r²SCAN+rVV10 run on Ti2SSe3, two-dimensional crystal, on the lattice of Sn2SSe3 finished: theoretical smallest direct gap = 0.966 eV
PBEsol run on GaIn5P6 in #115, +1% uniaxial strain along [001] finished: theoretical smallest direct gap = 0.613 eV
HSE06@PBE run on LaYAl2O6 in R32 finished: theoretical smallest direct gap = 6.588 eV
rev-vdW-DF2 run on Ge2BiGaS5 in #156 finished: theoretical smallest direct gap = 0.573 eV
GW (G0W0 from PBE) run on Li2BiSbO6 in R3 finished: theoretical smallest direct gap = 2.381 eV
PBE run on Zr3CaSr2O9 in #123, at 4.5 GPa finished: theoretical smallest direct gap = 3.647 eV
HSE06 run on TiZrPbSrO6 in #25, +3% uniaxial strain along [001] finished: theoretical smallest direct gap = 4.359 eV
HSE06@PBE run on Au3RbSe2 in #164, +0.75% uniaxial strain along [0001] finished: theoretical smallest direct gap = 2.624 eV
LDA run on PbZnSeTe in P3m1 finished: theoretical smallest direct gap = 1.363 eV
PBEsol run on Na4GeO3 in #9 finished: theoretical smallest direct gap = 2.125 eV
HSE06@PBE run on InI in #63, at 3 GPa finished: theoretical smallest direct gap = 1.318 eV
PW91 run on Lu2MgS4 in #122 finished: theoretical smallest direct gap = 2.381 eV
HSE06@PBE run on K6TaNbO16 in C2, -3% biaxial strain in the (001) plane finished: theoretical smallest direct gap = 5.357 eV
HSE06 run on TiSiC2 in P3m1, -2% uniaxial strain along [0001] finished: theoretical smallest direct gap = 2.271 eV
HSE06 run on BN in #194 finished: theoretical smallest direct gap = 6.604 eV [experiment: BN (hexagonal layered, P63/mmc): smallest direct gap 6.36 eV (film, 300 K, photocurrent excitation spectroscopy)]
PBE run on TiCu2Cs2Se4 in #132, at 2 GPa finished: theoretical smallest direct gap = 1.542 eV
PBEsol run on Y2Ti2O5Se2 in I4/mmm, at 4 GPa (remark: doubtful: the gap is so narrow that the bands may be crossed or inverted) finished: theoretical smallest direct gap = 0.032 eV
HSE06@PBE run on SnGe2N4 in #74, -1% biaxial strain in the (001) plane finished: theoretical smallest direct gap = 2.055 eV
PBE0@PBE run on Hf3SnO8 in Pmm2 finished: theoretical smallest direct gap = 5.000 eV
HSE03 run on anatase-type ZrO2 in I41/amd finished: theoretical smallest direct gap = 5.555 eV [experiment: ZrO2 (monoclinic, P21/c): smallest direct gap 5.3 eV (electron energy loss spectroscopy)]
HSE06@PBE run on alpha-cristobalite-like CO2, -3.6% biaxial strain in the (001) plane finished: theoretical smallest direct gap = 9.254 eV
PBE run on A-type La2O3, at 6 GPa finished: theoretical smallest direct gap = 3.976 eV [experiment: La2O3 (C-form, Ia-3): optical gap 5.6 eV (film, onset of strong absorption, UV absorption edge)]
rev-vdW-DF2 run on SnGeSe2 in #26, -0.75% biaxial strain in the (001) plane finished: theoretical smallest direct gap = 0.867 eV
HSE06 run on CdGeSTe in #160 finished: theoretical smallest direct gap = 1.186 eV